First-principles data

We ran WC on SnP3 (No. 166) and found that its volume is 20 Å³ per atom. When it is measured, the volume is 20.65 Å³/atom (diffraction).